Calculated properties

[PBE+D3(BJ)] Hf2SSe3 (space group #156) (remark: without LO-TO splitting): highest zone-center phonon frequency = 303 cm-1
[PET-OMat-S (machine-learned potential)] CoIr2Si6 (space group #139) (remark: without LO-TO splitting): highest zone-center phonon frequency = 362 cm-1
[PET-OMat-S (machine-learned potential)] MnFeNi6 (space group P4/mmm) (remark: without LO-TO splitting): highest zone-center phonon frequency = 286 cm-1
[r2SCAN meta-GGA] Ag2In2IClBr2 (space group #99) (remark: without LO-TO splitting): highest zone-center phonon frequency = 165 cm-1
[DFT (PBEsol)] PtS (space group #131) (remark: without LO-TO splitting): highest zone-center phonon frequency = 475 cm-1
[DFT-LDA] β-brass (CuZn) (space group Pm-3m) (remark: without LO-TO splitting): highest zone-center phonon frequency = 217 cm-1
[MACE-MPA-0 (machine-learned potential)] MgSiO3 (space group R3c), -0.8% uniaxial strain along [1-100] (remark: without LO-TO splitting): highest zone-center phonon frequency = 827 cm-1; vs measured: unstrained MgSiO3 (R-3): highest zone-centre phonon 802 cm⁻¹ (powder, 293 K, Raman spectroscopy)
[MACE-MPA-0 (machine-learned potential)] ZnAl2Se4, two-dimensional (2D) nanosheet (remark: without LO-TO splitting): highest zone-center phonon frequency = 430 cm-1